| compound | symmetry | system | functional | remark | result | measured |
|---|---|---|---|---|---|---|
| Na₄Al₃Ge | Pmm2, #25 | - | PBEsol | doubtful: a label or description may not fit the structure that was computed | lattice constant a 3.182 Å; lattice constant b 4.564 Å | - |
| Na₂TlNbO₄ | I4̄2m, #121 | -1% biaxial strain in the (110) plane | r2SCAN | - | electron effective mass 0.65 m_e | - |
| CH₈N₄O₄S | P1̄, #2 | - | optB88-vdW | doubtful: it includes the strain energy of another functional's geometry | formation energy -0.66 eV/atom | - |
| Co3PdNi2 | P2/m | - | LDA | - | magnetic moment 1.12 μB/atom | - |
| Li4NiPtSe4 | Cm | - | HSE06 | - | theoretical band gap 1.24 eV | - |
| Mn3Al4 | I4/mmm | - | PET-OMat-S (machine-learned potential) | without LO-TO splitting | highest zone-center phonon 399 cm-1 | - |
| strontium orthovanadate | C2, #5 | - | HSE06 | - | theoretical band gap 5.25 eV | Sr3V2O8 (R-3m): optical gap 3.75 eV (powder, diffuse reflectance edge) |
| SnGe | Amm2, #38 | - | LDA | - | theoretical band gap 0.00 eV | - |
| MoTi₃S₆Se₂ | C2/m, #12 | - | PET-MAD-S 1.6 (machine-learned potential) | - | lowest optical phonon at the zone centre (negative if imaginary) 82.49 cm⁻¹ | - |
| Cu2ZnGeS4 | Ama2 | -3% biaxial strain in the (001) plane, other dimensions held | HSE06 | - | theoretical smallest direct gap 1.873 eV; median energy of the optical transitions 7.027 eV; energy relative to the unstrained cell 19.92 meV/atom; mean in-plane stress, positive in tension -5.244 GPa | unstrained Cu2ZnGeS4 (Pmn21): smallest direct gap 2.38 eV (300 K, electrolyte electroreflectance) |
| K₂Mg₂SbBi | P4mm, #99 | - | PET-OMAD-S (machine-learned potential) | - | volume 32.0 Å³/atom | - |
| Nb2Mn4GeSi | P4/mmm | - | PBEsol | - | density 8.286 g/cm³; mean distance to the nearest neighbour 2.525 Å; lattice constant a 4.252 Å; lattice constant c 5.612 Å; mean distance from the Nb site to its 14 nearest neighbours 2.743 Å | - |
| AgLi₂IrH₆ | P3̄m1, #164 | - | LDA | without LO-TO splitting | highest zone-center phonon 2064 cm-1 | - |
| TiWMn4 | P-3m1 | - | MACE-MPA-0 (machine-learned potential) | - | elastic constant C44 60.11 GPa; Poisson's ratio (Hill average) 0.350; longitudinal speed of sound in a polycrystal 5.367 km/s; transverse speed of sound in a polycrystal 2.577 km/s; elastic Debye temperature 371.4 K | - |
| MgNi6Ga | P4/mmm | on the lattice of MgPt6Ga | PBEsol | - | magnetic moment 0.27 μB/atom | - |
| Si₂CP₄ | Aea2, #41 | +1.8% shear strain between [010] and [100] | PET-MAD-S 1.6 (machine-learned potential) | - | energy relative to the unstrained cell -0.005 meV/atom; shear stress -0.053 GPa | - |
| Hf₄C₃N | Cmmm, #65 | - | HSE06 | - | density of states within about 0.2 eV of the Fermi level 0.122 states/eV per atom | - |
| Be₂Mg₃Se₂Te₃ | R3m, #160 | -1% biaxial strain in the (0001) plane | SCAN+rVV10 | - | electron effective mass 0.24 m_e | - |
| calcium molybdenum oxide | P4/nbm, #125 | - | HSE06 | - | theoretical band gap 4.36 eV | CaMoO4 (I41/a): band gap 4.76 eV (single crystal, optical absorption edge) |
| InGaNSb | P3m1, #156 | - | PBEsol | - | volume 19.8 Å³/atom | - |
| In₃Al₄As₄P₃ | R3m, #160 | - | HSE06 | doubtful: it includes the strain energy of another functional's geometry | formation energy -0.50 eV/atom | - |
| Ti₂Nb₃MoC₄ | P3m1, #156 | - | PBEsol | - | density of states within about 0.2 eV of the Fermi level 0.742 states/eV per atom | - |
| NiAs-type PtSn | P6₃/mmc, #194 | - | PET-OMat-S (machine-learned potential) | - | elastic constant C44 51.29 GPa; Poisson's ratio (Hill average) 0.355; longitudinal speed of sound in a polycrystal 3.716 km/s; transverse speed of sound in a polycrystal 1.763 km/s; elastic Debye temperature 214.7 K | - |
| In₄CSeS | Imma, #74 | - | PBEsol | - | volume 23.3 Å³/atom | - |
| Nb₅C₄N | R3̄m, #166 | at 5 GPa | PBEsol | - | volume 10.8 Å³/atom | - |
| In8Pb2AsP3 | Pm | - | r2SCAN | - | formation energy -0.12 eV/atom | - |
| Zn₂SnSiAs₄ | I4̄2m, #121 | - | PET-MAD-S 1.6 (machine-learned potential) | - | volume 23.3 Å³/atom | - |
| wurtzite indium monoarsenide | P6₃mc, #186 | -0.8% biaxial strain in the (10-10) plane | LDA | - | volume 27.2 Å³/atom | unstrained InAs (F-43m): volume 27.79 Å³/atom (diffraction) |
| ZrSnSe₂Te₂ | P3̄m1, #164 | +3% biaxial strain in the (0001) plane | LDA | - | theoretical band gap 0.00 eV | - |
| C40 tantalum disilicide | - | - | PBEsol | - | lattice constant a 4.770 Å; lattice constant c 6.563 Å; density 9.135 g/cm³; mean distance to the nearest neighbour 2.569 Å | a = 4.782, c = 6.565 Å (CrSi2 type), density 9.1 g/cm³ (C40) |
| LaPtAuIn₂ | P4/nmm, #129 | - | r2SCAN | - | density of states within about 0.2 eV of the Fermi level 0.599 states/eV per atom | - |
| NiCo₂Ge₂ | P4/mbm, #127 | at 5 GPa | SG4 | - | density of states within about 0.2 eV of the Fermi level 0.686 states/eV per atom | - |